Simulation summary

| crystal | space group | method | volume [A^3/atom] | experimental value |
|---|---|---|---|---|
| β-NaFeO2-type magnesium tin nitride | - | r²SCAN+rVV10 | 13.8 | - |
| Cr5B3 | I4/mcm | r2SCAN | 9.0 | volume = 9.18 Å³/atom (diffraction) |